Q: What does GFN1-xTB (tight binding) give for AlGa3P3Sb in P3m1?
A: The elastic constant C44 is 24.67 GPa, the Poisson's ratio (Hill average) is 0.324, the Vickers hardness (empirical estimate) is 4.117 GPa, the longitudinal speed of sound in a polycrystal is 5.115 km/s, the transverse speed of sound in a polycrystal is 2.609 km/s and the elastic Debye temperature is 304.4 K.

Q: What does GFN1-xTB (tight binding) give for AlGa5PAs5 in P3m1?
A: The elastic constant C44 is 21.40 GPa.

Q: What does SevenNet-l3i5 (machine-learned potential) give for Hg2MgS3 in P3m1?
A: The elastic constant C44 is 13.13 GPa, the Poisson's ratio (Hill average) is 0.360, the longitudinal speed of sound in a polycrystal is 3.485 km/s, the transverse speed of sound in a polycrystal is 1.629 km/s and the elastic Debye temperature is 184.9 K.

Q: What does PET-OMAD-S (machine-learned potential) give for MgZnTe2 in R3m?
A: The elastic constant C44 is 12.97 GPa.

Task: estimate the MACE-MPA-0 (machine-learned potential) result for Mg2Cd2S3Se in P3m1.
Answer: elastic constant C44 14.47 GPa, Poisson's ratio (Hill average) 0.355, longitudinal speed of sound in a polycrystal 4.414 km/s, transverse speed of sound in a polycrystal 2.094 km/s and elastic Debye temperature 237.4 K

Q: What does PET-MAD-S 1.6+D3(BJ) (machine-learned potential) give for Sn4S5Se3 in P3m1?
A: The elastic constant C44 is 10.79 GPa and the Poisson's ratio (Hill average) is 0.261.

Q: What does PET-MAD-S 1.6 (machine-learned potential) give for SrWO4 in I41/amd?
A: The elastic constant C44 is 21.32 GPa, the Poisson's ratio (Hill average) is 0.343, the longitudinal speed of sound in a polycrystal is 4.254 km/s, the transverse speed of sound in a polycrystal is 2.079 km/s and the elastic Debye temperature is 270.7 K.

Experimentally, unstrained TiO2 (P42/mnm) has a Poisson's ratio of 0.28 (296 K, purity 99.6%, sample density 4.01 g/cm3), a longitudinal speed of sound of 9.26 km/s (Voigt-Reuss-Hill average of measured elastic constants) and a Debye temperature of 781 K (from elastic constants, from Voigt-Reuss-Hill speeds of measured elastic constants). Experimentally, unstrained TiO2 (rutile, P42/mnm) has a C44 of 125 GPa (single crystal, 293 K) and a transverse speed of sound of 5.137 km/s (single crystal, 298 K, Hill average from single-crystal constants, ultrasonic pulse).
Task: estimate the PET-OMat-S (machine-learned potential) result for TiO2 in P42/mnm (on the lattice of SnO2).
Answer: elastic constant C44 75.36 GPa, Poisson's ratio (Hill average) 0.160, longitudinal speed of sound in a polycrystal 6.957 km/s, transverse speed of sound in a polycrystal 4.426 km/s and elastic Debye temperature 622.1 K

Task: estimate the rigid-ion Morse (force field) result for MgCo3O4 in P3m1.
Answer: elastic constant C44 39.93 GPa

Q: What does PET-OMAD-S (machine-learned potential) give for Cu2CdSiSe4 in I-4?
A: The elastic constant C44 is 33.52 GPa.

Task: estimate the PET-MAD-S 1.6 (machine-learned potential) result for Al2Th3 in P4/mbm.
Answer: elastic constant C44 43.49 GPa, Poisson's ratio (Hill average) 0.334, longitudinal speed of sound in a polycrystal 3.065 km/s, transverse speed of sound in a polycrystal 1.532 km/s and elastic Debye temperature 169.1 K

Q: What does PET-OMAD-S (machine-learned potential) give for KAgO in I4/mmm?
A: The elastic constant C44 is 7.52 GPa, the Poisson's ratio (Hill average) is 0.320, the longitudinal speed of sound in a polycrystal is 3.388 km/s, the transverse speed of sound in a polycrystal is 1.743 km/s and the elastic Debye temperature is 208.7 K.

As measured, unstrained AlRu (Pm-3m) has a Poisson's ratio of 0.28 (polycrystal, experimental column of Table 8).
Task: estimate the LDA result for B2 AlRu (in the RuGa lattice).
Answer: elastic constant C44 134.4 GPa, Poisson's ratio (Hill average) 0.280, longitudinal speed of sound in a polycrystal 6.752 km/s, transverse speed of sound in a polycrystal 3.735 km/s and elastic Debye temperature 525.8 K

Experiment gives Cs (Im-3m) a C44 of 1.48 GPa (bcc, single crystal, 78 K) and a Poisson's ratio of 0.295.
Task: estimate the PW91 result for Cs-I.
Answer: elastic constant C44 1.41 GPa and Poisson's ratio (Hill average) 0.359

Task: estimate the SevenNet-l3i5+D3(BJ) (machine-learned potential) result for BaMgSTe in R3m.
Answer: elastic constant C44 22.37 GPa

Measurements on W (Im-3m) find a C44 of 151 GPa (bcc, single crystal, 298 K), a Poisson's ratio of 0.28 (bcc), a longitudinal speed of sound of 5410 m/s (polycrystal, drawn), a transverse speed of sound of 2870 m/s (bcc) and a Debye temperature of 400 K (compiled low-temperature limit).
Q: What does revPBE give for W in Im-3m?
A: The elastic constant C44 is 141.4 GPa, the Poisson's ratio (Hill average) is 0.289, the longitudinal speed of sound in a polycrystal is 5.130 km/s, the transverse speed of sound in a polycrystal is 2.796 km/s and the elastic Debye temperature is 366.1 K.